Computed values

| formula | symmetry | system | expt. | theory | result |
|---|---|---|---|---|---|
| half-Heusler HfNiSi(110) | - | 4.0 Å film | - | RPBE | conduction band minimum below the vacuum level 3.5 eV |
| ordered Hf0.5Ti0.5Se2(010) | Pc | 6.5 Å film | - | PBEsol | computed bandgap 1.0 eV |
| L10 PdPt | P4/mmm | - | - | LAK | cell volume per atom 16 Å3/atom |
| orthorhombic GeSe | - | two-dimensional (2D) nanosheet, 2 layers | GeSe (Pnma): band gap = 1.26 eV (nanostructure, 4 layers, diffuse reflectance) | r2SCAN | computed bandgap 1.2 eV |
| zincblende BP(110) | F-43m | 20.8 Å film | - | PBE | ionisation energy 5.5 eV |
| CsNa2BO3(100) | Pmmn | 5.9 Å film | - | PBE | ionisation energy 2.7 eV |
| Cd5Se4Te | Cm | neutral Se vacancy (site 1 of 4), 30-atom cell, from the pure elements | - | PBE | defect formation energy 2.7 eV |
| ordered Ga0.6Al0.4P(010) | Cm | 7.7 Å film | - | HSE06@PBE | ionisation energy 6.0 eV |
| V3AsP2 | Cmcm | - | - | PBEsol | density ρ 5.900 g/cm³; mean nearest-neighbour distance 2.387 angstrom; lattice parameter along the a axis 9.468 angstrom; lattice parameter b 5.449 angstrom; lattice parameter c 6.322 angstrom; mean bond length at the P site for 6-fold coordination 2.390 angstrom |
| pyrite-type CuSe2 | - | - | CuSe2 (Pnnm): formation enthalpy = -43.1 kJ/mol (at 298 K, by calorimetry) | PBEsol | formation energy -0.1 eV atom⁻¹ |
| fluorite-type PtSn2(111) | - | 3.8 Å film | - | PBEsol | vacuum work function 4.2 eV |
| ordered InGa0.5Al0.5O3 | R3 | neutral oxygen monovacancy (V_O) (site 1 of 2), 40-atom cell | - | PBEsol | mean outward displacement of first-shell atoms from the defect site -0.032 angstrom; displacement d_max of the most displaced host atom 0.394 angstrom |